Simulation summary

When AlSiTe (#166) is calculated with HSE06, the calculated min. direct gap is 1.99 eV. When WBa₂O₅ (#62) is calculated with HSE06, the calculated min. direct gap is 4.34 eV. Experiment gives it a band gap of 3.9 eV (powder, UV-vis diffuse reflectance). We ran PBEsol on II-Nb₂Ni₄O₉ and found that its calculated min. direct gap is 0.63 eV. When Pb₄Sb₂Te₂S₅ (#166) is calculated with HSE06, the calculated min. direct gap is 0.63 eV. We ran HSE06 on cubic double perovskite TaScBa₂O₆ and found that its calculated min. direct gap is 4.68 eV. As measured, it has a band gap of 4.66 eV (powder, diffuse reflectance). We ran HSE06 on LaSiTe₃ (#148) and found that its calculated min. direct gap is 1.74 eV and its calculated band gap in the presence of spin-orbit coupling is 1.53 eV. We ran HSE06 on TiCs₂As₂O₈ (#62) and found that its calculated min. direct gap is 5.80 eV. When K2ZnTe2 (Ibam) is calculated with HSE06+D3, the calculated min. direct gap is 3.07 eV, the calculated band gap in the presence of spin-orbit coupling is 2.60 eV, the crystallographic density Dx is 4.00 g/cm3 and the energy above the convex hull of competing phases is -43 meV per atom. When it is measured, the band gap is 3.0 eV (powder, optical). When Cd₂SbBr (#122) is calculated with HSE06+D3, the calculated min. direct gap is 1.34 eV, the calculated band gap in the presence of spin-orbit coupling is 1.18 eV, the crystallographic density Dx is 5.33 g/cm3 and the energy above the convex hull of competing phases is 116 meV per atom. We ran HSE06 on sodalite-type Al₆Sr₄O₁₂Se and found that its calculated min. direct gap is 4.13 eV, its crystallographic density Dx is 3.22 g/cm3 and its energy above the convex hull of competing phases is -12 meV per atom. We ran HSE06 on Cd4TeSeS2 (I-42m) and found that its calculated min. direct gap is 1.59 eV and its calculated band gap in the presence of spin-orbit coupling is 1.43 eV. We ran HSE06 on perovskite InLaO₃ and found that its calculated min. direct gap is 4.38 eV and its calculated band gap in the presence of spin-orbit coupling is 4.38 eV. We ran r2SCAN+U on calcite-type ScBO₃ (#167) and found that its calculated min. direct gap is 4.81 eV. When HgYNaS₃ (#63) is calculated with HSE06+D3, the calculated min. direct gap is 2.48 eV, the calculated band gap in the presence of spin-orbit coupling is 2.47 eV, the crystallographic density Dx is 5.07 g/cm3 and the energy above the convex hull of competing phases is 151 meV per atom. We ran HSE06 on Na2Ca2(CO3)3 (Amm2) and found that its calculated min. direct gap is 6.74 eV. Experimentally, it has an optical gap of 6.05 eV (powder, UV cutoff edge in diffuse reflectance). We ran HSE06 on wurtzite MgS (#186) and found that its calculated min. direct gap is 4.59 eV. When BaAs2O6 (C2/c) is calculated with HSE06, the calculated min. direct gap is 5.00 eV. When InBi₃S₆ (#160) is calculated with HSE06, the calculated min. direct gap is 1.65 eV and the calculated band gap in the presence of spin-orbit coupling is 1.00 eV. When ZB InP is calculated with HSE06, the calculated min. direct gap is 1.36 eV and the calculated band gap in the presence of spin-orbit coupling is 1.32 eV. Experiment gives it a band gap of 1.35 eV (300 K) and a band gap of 1.42 eV. We ran HSE06 on ZnSb2O4 (P42/mbc) and found that its calculated min. direct gap is 3.68 eV and its calculated band gap in the presence of spin-orbit coupling is 3.64 eV. We ran HSE06 on WHgO₄ (#15) and found that its calculated min. direct gap is 4.00 eV. We ran HSE06 on Mg₂LuSbO₆ (#146) and found that its calculated min. direct gap is 5.36 eV. We ran HSE06 on GaMgAgTe₃ (#122) and found that its calculated min. direct gap is 1.72 eV. We ran HSE06 on Ba2Sb2O5 (P21/m) and found that its calculated min. direct gap is 3.40 eV, its calculated band gap in the presence of spin-orbit coupling is 3.40 eV, its crystallographic density Dx is 5.21 g/cm3 and its energy above the convex hull of competing phases is -44 meV per atom.